First-principles data

Al5PtTi4 [P4/m] by SevenNet-l3i5 (machine-learned potential) (remark: doubtful: it relaxed to a cell whose proportions differ from the given one's by over 8%) → volume per atom 15.8 Å^3/atom
SrBi2PbO6 [R3] by DFT-PBEsol → volume per atom 16.1 Å^3/atom
InGa3AsPSb2 [I212121] by DFT-PBEsol → volume per atom 26.2 Å^3/atom
AgI3 [R-3m], at 4.5 gigapascals by vdW-DF2 → volume per atom 36.9 Å^3/atom
rock-salt ZnS [Fm-3m], -1.6% biaxial strain in the (001) plane by PET-OMat-S (machine-learned potential) → volume per atom 16.3 Å^3/atom [lab value: unstrained ZnS (P63mc): volume = 19.81 Å³/atom (diffraction)]
Cu2CrGaO4 [P-3m1], spins parallel by DFT-PBEsol → volume per atom 10.8 Å^3/atom
Ge2Mo5Ti [P-4m2], at 12 gigapascals by PET-OMat-S (machine-learned potential) → volume per atom 14.5 Å^3/atom
Mn5Ti3V4Zr4 [I4mm] by PET-OMat-S (machine-learned potential) → volume per atom 15.3 Å^3/atom
quaternary Heusler CoCrFeGe [F-43m] by DFT (LDA) → volume per atom 10.9 Å^3/atom
SSbU [P4/nmm] by DFT-PBEsol → volume per atom 21.9 Å^3/atom
As6La5Sc [C2/m] by PET-OMAD-S (machine-learned potential) → volume per atom 27.5 Å^3/atom
Al3Pt2 [P-3m1], +2.4% [0001] uniaxial strain by MEAM (force field) → volume per atom 16.4 Å^3/atom